Calculated properties

Zr₃NiCu₂ (space group Cmmm, orthorhombic) was studied in DFT-r2SCAN, where its volume equals 17.0 Å³ per atom. Within DFT-r2SCAN, MnNiP (space group Pnma, orthorhombic) is found to have a volume of 11.9 Å³ per atom. Within DFT-r2SCAN, LaRh₂Cu₃ (space group P6/mmm, hexagonal) is found to have a volume of 16.0 Å³ per atom. Within DFT-r2SCAN, LaTcSi (space group P4/nmm, tetragonal) is found to have a volume of 22.0 Å³ per atom. Within DFT-r2SCAN, LiRuF₆ (space group R3̄, rhombohedral) is found to have a volume of 12.3 Å³ per atom. Within r²SCAN+rVV10, YbY₂Te₃ (space group P3̄m1, trigonal) is found to have a volume of 29.2 Å³ per atom. C₄H₈ClNO₂S (space group P2₁/c, monoclinic) was studied in r²SCAN+rVV10, where its volume equals 10.2 Å³ per atom. Experimentally, it has a volume of 10.75 Å³/atom (173 K, diffraction). La₃PuO₄Cl₄ (space group Pmm2, orthorhombic) was studied in DFT-r2SCAN, where its volume equals 19.3 Å³ per atom. Within DFT-r2SCAN, In₆GaSn₅ (space group Immm, orthorhombic) is found to have a volume of 26.7 Å³ per atom. CrFe₆Ge (space group Pm3̄, cubic) was studied in DFT-r2SCAN, where its volume equals 12.3 Å³ per atom. Within r²SCAN+rVV10, Ba₃Tl₄Sb₄ (space group Immm, orthorhombic) is found to have a volume of 34.7 Å³ per atom. Within DFT-r2SCAN, CaYPd2 (space group P4/mmm) is found to have a volume of 21.7 Å³ per atom. Within r²SCAN+rVV10, HgPoCl (space group C2/m, monoclinic) is found to have a volume of 32.8 Å³ per atom. LaGeS₃ (space group Pna2₁, orthorhombic) was studied in DFT-r2SCAN, where its volume equals 23.0 Å³ per atom. NiPd₅Au₂ (space group Pbam, orthorhombic) was studied in DFT-r2SCAN, where its volume equals 15.2 Å³ per atom. Within r²SCAN+rVV10, Na₂BiSbSe₄ (space group I4̄m2, tetragonal) is found to have a volume of 25.3 Å³ per atom. Ba₃Ir (space group P6₃/mcm, hexagonal) was studied in r²SCAN+rVV10, where its volume equals 48.9 Å³ per atom. Within DFT-r2SCAN, Ti₂CoNi (space group P4/mmm, tetragonal) is found to have a volume of 13.4 Å³ per atom. CsKAuSb (space group P2₁/m, monoclinic) was studied in r²SCAN+rVV10, where its volume equals 36.6 Å³ per atom. Within r²SCAN+rVV10, RbHgInI₄ (space group C2/m, monoclinic) is found to have a volume of 45.3 Å³ per atom. Within DFT-r2SCAN, Fe₂Ni₈B (space group Immm, orthorhombic) is found to have a volume of 10.5 Å³ per atom. Sc₆NiPd₅ (space group Immm, orthorhombic) was studied in DFT-r2SCAN, where its volume equals 17.5 Å³ per atom. K2TlCeS4 (space group P2/m) was studied in r²SCAN+rVV10, where its volume equals 26.6 Å³ per atom. LiScNiGe (space group F4̄3m, cubic) was studied in DFT-r2SCAN, where its volume equals 13.6 Å³ per atom. Within r²SCAN+U, CuPdPt₂O₆ (space group Cmmm, orthorhombic) is found to have a volume of 11.1 Å³ per atom. Pt6GaSb (space group P4/mmm) was studied in DFT-r2SCAN, where its volume equals 15.8 Å³ per atom. Within DFT-r2SCAN, Sr₂AsN₂ (space group C2/m, monoclinic) is found to have a volume of 23.2 Å³ per atom. Within DFT-r2SCAN, SrGaPuO₅ (space group C2/c, monoclinic) is found to have a volume of 15.1 Å³ per atom. Within DFT-r2SCAN, AgIn₆Sn (space group P1̄, triclinic) is found to have a volume of 27.3 Å³ per atom. Sc₂MnZn₃ (space group P6₃/mmc, hexagonal) was studied in DFT-r2SCAN, where its volume equals 16.8 Å³ per atom. TiNiRhCu (space group Pmmm, orthorhombic) was studied in DFT-r2SCAN, where its volume equals 12.6 Å³ per atom. Within DFT-r2SCAN, KPO3 (space group Pnma) is found to have a volume of 16.1 Å³ per atom. Experiment gives it a volume of 17.11 Å³/atom (diffraction).